{"formula": "TiIr5(010) surface", "sg": "Cmmm, orthorhombic", "case": "film thickness 11.6 Å", "xc": "HISS", "WF [eV]": 5.04}
{"formula": "CsCuSe4", "sg": "P2_12_12_1, orthorhombic", "case": "neutral Cu self-interstitial, 48-atom cell, μ_i = μ_i(pure element)", "xc": "vdW-DF3-opt1", "remark": "doubtful: it includes the strain energy of another functional's geometry", "formation enthalpy [eV]": 0.48}
{"formula": "Ti3Ru(110) surface", "sg": "P4/mmm, tetragonal", "case": "film thickness 4.3 Å", "xc": "HSE03", "calculated VBM–CBM gap [eV]": 0.00}
{"formula": "Cu2CoSiO5", "sg": "C2/m, monoclinic", "case": "Fe on the Co site, substitution level 1/4", "xc": "r2SCAN", "substitutional energy [eV]": -0.42}
{"formula": "ordered Cd2Sn0.5Ge0.5O4", "sg": "F-43m, cubic", "case": "neutral Sn vacancy defect, cell size N_atoms = 56", "xc": "r2SCAN", "remark": "doubtful: the run may have ended in a false, metastable or unconverged electronic or spin state", "net μ_spin per cell [μB]": 4, "highest spin magnetic moment among all atomic sites [μB]": 0.601}
{"formula": "ZrSSe", "sg": "P2/m", "case": "sheet, 4 layers", "xc": "vdW-DF", "effective mass of electrons [m_e]": 0.42}
{"formula": "HfPt6Cu", "sg": "P4/mmm, tetragonal", "case": "Mn on the Cu site, substitution level 1/4", "xc": "PBEsol", "remark": "doubtful", "net μ_spin per cell [μB]": 3.764}
{"formula": "HfPt4Se10", "sg": "P-3m1, trigonal", "case": "neutral Se vacancy defect (site 3 of 5), cell size N_atoms = 45", "xc": "HISS", "average DOS within approximately ±0.4 eV of the Fermi level [states/eV per atom]": 0.142}
{"formula": "MnPdS2", "sg": "R-3m, rhombohedral", "xc": "PBEsol", "remark": "doubtful: it relaxed to a cell whose proportions differ from the given one's by over 8%", "total magnetic moment per atom [μ_B/atom]": 0.49}
{"formula": "AuInCr4S8", "sg": "F-43m, cubic", "xc": "MS0", "calculated maximum gap around the Fermi energy [eV]": 0.289, "calculated energy gap between occupied and unoccupied states [eV]": 0.289}
{"formula": "MgPb2SSe2(11-20) surface", "sg": "P3m1, trigonal", "case": "film thickness 8.2 Å", "xc": "sX-LDA", "calculated E_g^dir [eV]": 2.062}
{"formula": "LiScPdSn(110) surface", "sg": "F-43m, cubic", "case": "film thickness 11.4 Å", "xc": "r2SCAN+D3(BJ)", "calculated VBM–CBM gap [eV]": 0.00}
{"formula": "Y3GaSi3", "sg": "Imm2, orthorhombic", "case": "neutral Ga antisite on the Si site (3-fold site), cell size N_atoms = 35", "xc": "LDA", "average DOS within approximately ±0.4 eV of the Fermi level [states/eV per atom]": 0.472}
{"formula": "Hf3TaS7Se", "sg": "P3m1", "case": "neutral S vacancy (site 4 of 7), 36-atom cell", "xc": "r2SCAN", "average DOS within approximately ±0.4 eV of the Fermi level [states/eV per atom]": 0.199}
{"formula": "PtNi2Te3SeS2", "sg": "P1, triclinic", "xc": "MACE-MPA-0 (machine-learned potential)", "remark": "doubtful: it includes the strain energy of another functional's geometry", "formation energy [eV per atom]": -0.24}
{"formula": "K2AuCoO4(010) surface", "sg": "Amm2, orthorhombic", "case": "film thickness 11.1 Å", "xc": "PBEsol+U", "remark": "doubtful: it includes the strain energy of another functional's geometry", "surface formation energy [J/m^2]": -0.28}
{"formula": "Sc4IrCoNi2(11-20) surface", "sg": "R-3m, rhombohedral", "case": "film thickness 11.1 Å", "xc": "HSE06", "remark": "doubtful: it includes the strain energy of another functional's geometry", "surface formation energy [J/m^2]": 1.60}
{"formula": "monoclinic NaSbS2(001) surface", "case": "film thickness 11.3 Å", "experiment": "NaSbS2 (alloy, Fm-3m): smallest direct gap = 2.0 eV (film, optical absorption)", "xc": "HSE06", "calculated E_g^dir [eV]": 1.521}
{"formula": "Y3Pt2AuZn3", "sg": "P31m, trigonal", "case": "Mn on the Pt site, substitution level 1/6", "xc": "r2SCAN+rVV10", "average DOS within approximately ±0.4 eV of the Fermi level [states/eV per atom]": 0.634, "spin polarization ratio near the Fermi energy [%]": -2.71, "net μ_spin per cell [μB]": 3.096, "highest spin magnetic moment among all atomic sites [μB]": 3.911}
{"formula": "PtPd8As2", "sg": "C2/m", "case": "(110) surface, 11.5 Å film", "xc": "r2SCAN+SOC", "remark": "doubtful: it includes the strain energy of another functional's geometry", "surface formation energy [J/m^2]": 1.39}
{"formula": "ordered Hf0.25Zr0.25Ti0.5N(11-20) surface", "sg": "R-3m, rhombohedral", "case": "film thickness 7.8 Å", "xc": "TM", "average DOS within approximately ±0.2 eV of the Fermi level [states/eV per atom]": 0.513}
{"formula": "ScHfSn", "sg": "P4/nmm, tetragonal", "xc": "PBEsol", "remark": "without LO-TO splitting", "ω_max(Γ) [cm⁻¹]": 202}
{"formula": "InGa2AlAs4", "sg": "Pmm2", "case": "neutral As-on-In antisite, 32-atom cell, from the pure elements", "xc": "r2SCAN+D4", "formation enthalpy [eV]": 2.10}
{"formula": "akimotoite (MgSiO3)", "sg": "R-3, rhombohedral", "experiment": "MgSiO3 (enstatite, Pbca): band gap = 8.8 eV (300 K, normal-incidence specular reflectance)", "xc": "r2SCANh", "calculated maximum gap around the Fermi energy [eV]": 8.027, "calculated energy gap between occupied and unoccupied states [eV]": 8.027}